compound; space group; case; method; remark; top optical phonon [cm-1]; experiment
Au3Li; P4/mmm; -; HISS; without LO-TO splitting; 372; -
LaGa3; Pmmn; -; DFT (PBEsol); without LO-TO splitting; 192; -
1T-SnSe2; P-3m1; -; optB88-vdW; without LO-TO splitting; 226; -
B20 CoSi; P213; -; PET-OMat-S (machine-learned potential); without LO-TO splitting; 427; highest zone-centre phonon 420 cm⁻¹ (single crystal, infrared reflectivity)
ScTa5; P-62m; -; DFT (PBEsol); without LO-TO splitting; 210; -
HfSn2PtS8; C2/m; -; HSE06 hybrid DFT; without LO-TO splitting; 344; -
NaGaIn2I6; R-3; -; r2SCAN meta-GGA; without LO-TO splitting; 145; -
L12 FePd3; -; at 5 GPa; r2SCAN meta-GGA; without LO-TO splitting; 232; -
Ba2Au; Cmce; -; HSE06 hybrid DFT; without LO-TO splitting; 83; -
ordered PbSnS1.5Se0.5; R-3m; -; PET-OMAD-S (machine-learned potential); without LO-TO splitting; 217; -
Ti4C2SbAs; P-6m2; -; PET-OMat-S (machine-learned potential); without LO-TO splitting; 562; -
Ba2AuCu; R3m; +2.4% uniaxial strain along [1-100]; r2SCAN meta-GGA; without LO-TO splitting; 131; -
WO3; P-421m; +1.5% biaxial strain in the (001) plane, other dimensions held; HSE06 hybrid DFT; without LO-TO splitting; 1050; -
Cs2HgI; Cmcm; -; DFT (PBEsol); without LO-TO splitting; 78; -
AuGeAs2; C2/m; -; MACE-MPA-0 (machine-learned potential); without LO-TO splitting; 216; -
ZnHgPb2O6; R3; -; r2SCAN meta-GGA; without LO-TO splitting; 575; -
K2Li2TiSe4; C222; -; r2SCAN meta-GGA; without LO-TO splitting; 449; -
L12 Fe3Pt; Pm-3m; +2.4% biaxial strain in the (110) plane; DFT (PBEsol); without LO-TO splitting; 283; -
Cd5ZnSe2Te4; P3m1; -; DFT (PBEsol); without LO-TO splitting; 192; -
TiNiCuAl; F-43m; at 8 GPa; DFT (PBEsol); without LO-TO splitting; 337; -
Zr2Se; P63/mmc; +0.5% biaxial strain in the (11-20) plane; GFN1-xTB (tight binding); "doubtful: it relaxed to a cell whose proportions differ from the given one's by over 8%; without LO-TO splitting"; 148; -
InGaAlN3; Pmm2; -; DFT (PBEsol); without LO-TO splitting; 725; -
Cr2MoVN4; P3m1; -; MACE-MPA-0 (machine-learned potential); without LO-TO splitting; 540; -
CaAgAs; I4/mmm; on the lattice of CaLiAs; r2SCAN meta-GGA; without LO-TO splitting; 205; -
AsSeCl; P3m1; at 3 GPa; HSE06+D3; without LO-TO splitting; 300; -
As2SSe2; R-3m; -; vdW-DF-cx; without LO-TO splitting; 262; -
Li5PS; P4/mmm; -; SevenNet-l3i5 (machine-learned potential); without LO-TO splitting; 456; -
Ba2Sr3Pd; Immm; -0.8% biaxial strain in the (001) plane; HSE06 hybrid DFT; without LO-TO splitting; 134; -
CaPd2Sn; R-3m; +4.5% uniaxial strain along [1-100]; PET-OMat-S (machine-learned potential); without LO-TO splitting; 216; -
ordered In0.5Al2.5N2As; R3; +1.6% biaxial strain in the (0001) plane; DFT (PBEsol); without LO-TO splitting; 764; -
TiSiN2O; Cc; -; r2SCAN meta-GGA; without LO-TO splitting; 972; -
Nb2PbC; P63/mmc; -; r2SCAN meta-GGA; without LO-TO splitting; 618; -